Calculations on a sheet of Sb2SSeI2 (-3% biaxial strain in its plane) with PBE+D3(BJ) yield an energy relative to the unstrained cell of 5.722 meV/atom and a mean in-plane stress, positive in tension of -1.128 N/m.

Calculations on tetragonal La$_2$TiFeO$_6$ in P4/mmm, no. 123 with GGA-PBEsol yield a density of states within about 0.2 eV of the Fermi level of 0.319 states/eV per atom, a spin polarisation near the Fermi level of -38.87 % and a largest spin moment on one atom of 2.856 μB.

Calculations on rhombohedral Si$_3$GeO$_8$ in R$\bar{3}$, no. 148 ((0001)-plane biaxial strain: +3%) with GGA-PBEsol yield a lattice constant a of 6.661 Å, a lattice constant c of 7.450 Å, a density of 4.958 g/cm³, a mean distance to the nearest neighbour of 1.822 Å, a shortest distance from Si to its first shell of neighbours of 1.779 Å and a longest distance from Si to its first shell of neighbours of 1.923 Å.

Calculations on rhombohedral Fe$_3$PtNi$_4$ in R$\bar{3}$m, no. 166 ((0001)-plane biaxial strain: +1.5%) with MACE-MPA-0 (machine-learned potential) yield a volume of 12.3 Å³ per atom.

With GGA-PBE, we obtain for Cs2NaYCl6 in Fm-3m (remark: doubtful) a hole mass (harmonic mean over directions) of 1.961 m_e.

With GGA-PBE, we obtain for a 2D sheet of GaCl$_3$ (gallium(III) chloride) an electron affinity of 4.17 eV.

Calculations on orthorhombic Cd$_3$NiS$_4$ in Amm2, no. 38 with GGA-PBEsol yield a net moment of 0.23 μB per atom.

With PET-MAD-S 1.6 (machine-learned potential), we obtain for cubic BaSrGe$_6$ in Fm$\bar{3}$m, no. 225 a longitudinal speed of sound in a polycrystal of 3.919 km/s, a transverse speed of sound in a polycrystal of 2.256 km/s and an elastic Debye temperature of 260.8 K.

Calculations on InGa2AlP4 in Amm2 with GGA-PBEsol yield a lattice constant a of 3.926 Å, a lattice constant b of 7.848 Å, a lattice constant c of 11.14 Å, a density of 3.921 g/cm³, a mean distance to the nearest neighbour of 2.379 Å and a shortest distance from Al to its first shell of neighbours of 2.378 Å.

Calculations on a 2D sheet of GaTe (gallium(II) telluride) with HSE06 yield an ionization potential of 5.35 eV.

Calculations on tetragonal CdSnO$_2$ in P4mm, no. 99 with rev-vdW-DF2 yield an energy of formation of -1.12 eV per atom.

When unstrained SrNbO3 (Pnma) is measured, the volume is 13.07 Å³/atom (diffraction). Calculations on cubic perovskite SrNbO3 in Pm-3m (-1.5% biaxial strain in the (110) plane) with PET-OMat-S (machine-learned potential) yield a volume of 13.5 Å³ per atom.

With GGA-PBE, we obtain for tetragonal CsN$_2$ in I4/mmm, no. 139 a lowest optical phonon at the zone centre (negative if imaginary) of 137.6 cm⁻¹.

Calculations on cubic K$_2$WCl$_6$ (potassium hexachlorotungstate(IV)) in Fm$\bar{3}$m, no. 225 with GGA-PBE yield a density of states within about 0.2 eV of the Fermi level of 1.238 states/eV per atom, a shear modulus (Hill average) of 6.19 GPa, a Young's modulus (Hill average) of 15.95 GPa, an elastic constant C11 of 18.41 GPa, an elastic constant C12 of 9.65 GPa and an elastic constant C44 of 7.81 GPa.

Experiment gives In0.75Ga0.25P (P63mc) a band gap of 1.6 eV (nanostructure, 10 K, photoluminescence assigned to band-to-band emission). Calculations on cubic In$_3$GaP$_4$ in P$\bar{4}$3m, no. 215 ((001)-plane biaxial strain: -3%) with GGA-PBEsol yield a calculated smallest direct gap of 0.816 eV.

When MnS (α, Fm-3m) is measured, the ordered moment is 5 μB (for Mn, low temperature, neutron diffraction). With GGA-PBE, we obtain for MnS in I-4m2 a hole mass (harmonic mean over directions) of 1.068 m_e and a largest spin moment on one atom of 4.019 μB.

With GGA-PBEsol, we obtain for tetragonal RuIr in P4/mmm, no. 123 ((001)-plane biaxial strain: +2.25%) a lowest optical phonon at the zone centre (negative if imaginary) of 148.6 cm⁻¹.

With LDA, we obtain for Ag3In4 in I4/mmm (+3% biaxial strain in the (001) plane) a lattice constant a of 3.171 Å, a lattice constant c of 28.34 Å, a density of 9.123 g/cm³, a mean distance to the nearest neighbour of 2.952 Å, a shortest distance from Ag to its first shell of neighbours of 2.940 Å and a longest distance from Ag to its first shell of neighbours of 3.171 Å.

With GGA-PBE, we obtain for hexagonal PdNiAs in P$\bar{6}$2m, no. 189 (uniaxial [11$\bar{2}$0] strain of +1.2%) a volume of 14.2 Å³ per atom.

Calculations on rhombohedral ZnHfO$_3$ in R3c, no. 161 with HSE06@PBE yield a calculated band gap of 5.44 eV.

Calculations on hcp Sn in P63/mmc (at 4.5 GPa) with r²SCAN (remark: doubtful) yield a mean Fermi velocity of 13.90 10⁵ m/s.

Calculations on trigonal HfSiC$_2$ in P3m1, no. 156 with GGA-PBEsol (remark: without LO-TO splitting) yield a top optical phonon of 782 cm⁻¹.

Calculations on rhombohedral HfTa$_2$WC$_4$ in R3m, no. 160 with MACE-MPA-0 (machine-learned potential) yield a shear modulus (Hill average) of 198.4 GPa, a Young's modulus (Hill average) of 503.1 GPa, an elastic constant C11 of 612.7 GPa, an elastic constant C12 of 218.5 GPa, an elastic constant C13 of 251.6 GPa and an elastic constant C33 of 579.5 GPa.

With GGA-PBE, we obtain for cubic zirconium dioxide (remark: doubtful: it includes the strain energy of another functional's geometry) an energy relative to the P21/c structure of 72.10 meV/atom.